When PtZn (Pmmn) is calculated with mBEEF, the electronic DOS in a window of about ±0.4 eV centered on the Fermi energy is 0.342 states/eV per atom.

When Ag6BiNi3Sn2 (P3m1) (in the Ni3Cu6Sn2Bi lattice) is calculated with r2SCAN meta-GGA, the electronic DOS in a window of about ±0.4 eV centered on the Fermi energy is 0.335 states/eV per atom.

When AuPd9Sn2 (P-3m1) (in the Ni9AuSn2 lattice) is calculated with HSE06 hybrid DFT, the electronic DOS in a window of about ±0.4 eV centered on the Fermi energy is 0.266 states/eV per atom.

When TaNb3Ni8Cu4 (Fmm2) (at 10 GPa) is calculated with DFT (PBEsol), the electronic DOS in a window of about ±0.4 eV centered on the Fermi energy is 0.594 states/eV per atom.

When ordered CrTa0.5Nb0.5C2 (Imma) (Imma ordered phase, 46% dissimilar pairs) is calculated with HSE06 hybrid DFT, the electronic DOS in a window of about ±0.4 eV centered on the Fermi energy is 0.174 states/eV per atom, the spin polarisation in the vicinity of the Fermi level is 2.00 % and the largest local spin magnetic moment μ_spin is 2.525 μB.

When C4CrHfZr2 (P-1) (chemically ordered, C2/m) is calculated with HSE03, the electronic DOS in a window of about ±0.4 eV centered on the Fermi energy is 0.209 states/eV per atom, the spin polarisation in the vicinity of the Fermi level is 51.32 % and the largest local spin magnetic moment μ_spin is 2.439 μB.

We ran DFT (PBEsol) on AgCo4MnSe8 (F-43m) and found that its electronic DOS in a window of about ±0.4 eV centered on the Fermi energy is 0.379 states/eV per atom, its spin polarisation in the vicinity of the Fermi level is 21.55 % and its largest local spin magnetic moment μ_spin is 3.551 μB.

When Al6Eu2Ge6La (P-31m) is calculated with r2SCAN meta-GGA, the electronic DOS in a window of about ±0.4 eV centered on the Fermi energy is 0.754 states/eV per atom, the spin polarisation in the vicinity of the Fermi level is 76.86 % and the largest local spin magnetic moment μ_spin is 6.488 μB.

We ran HISS on As2FeRhSr (F222) (chemically ordered, F222) and found that its electronic DOS in a window of about ±0.4 eV centered on the Fermi energy is 0.270 states/eV per atom.

When IrRu2Ti3 (I4/mmm) is calculated with DFT (PBEsol), the electronic DOS in a window of about ±0.4 eV centered on the Fermi energy is 0.904 states/eV per atom.

When CGe9Si2 (P3m1) is calculated with r2SCAN meta-GGA, the electronic DOS in a window of about ±0.4 eV centered on the Fermi energy is 0.078 states/eV per atom.

When Al7Co2Nb2Ta (Cm) is calculated with DFT-LDA, the electronic DOS in a window of about ±0.4 eV centered on the Fermi energy is 0.671 states/eV per atom.

When N2TaY (P3m1) (P3m1 ordered phase, 38% dissimilar pairs) is calculated with r2SCAN meta-GGA, the electronic DOS in a window of about ±0.4 eV centered on the Fermi energy is 0.165 states/eV per atom and the energy relative to the ordered P63/mmc structure is 117.9 meV atom⁻¹.

When Co6Ge6Ti (P6/mmm) (-1.5% uniaxial strain parallel to [0001]) is calculated with r2SCAN meta-GGA, the electronic DOS in a window of about ±0.4 eV centered on the Fermi energy is 0.599 states/eV per atom, the E_strain is 3.097 meV atom⁻¹ and the uniaxial stress σ (positive in tension) is -5.482 GPa.

We ran r2SCAN meta-GGA on FeAg9Zn2 (P4/mmm) (on the lattice of FePd9Zn2) and found that its electronic DOS in a window of about ±0.4 eV centered on the Fermi energy is 0.351 states/eV per atom, its spin polarisation in the vicinity of the Fermi level is -19.15 % and its largest local spin magnetic moment μ_spin is 3.053 μB.

As measured, unstrained Y2Ru2O7 (Fd-3m) has an ordered moment of 1.36 μB (for Ru, roughly, by neutron scattering). We ran DFT (PBEsol) on Y2Ru2O7 (Fd-3m) (-3% biaxial strain in the (001) plane) and found that its electronic DOS in a window of about ±0.4 eV centered on the Fermi energy is 0.679 states/eV per atom, its spin polarisation in the vicinity of the Fermi level is -11.51 % and its largest local spin magnetic moment μ_spin is 0.258 μB.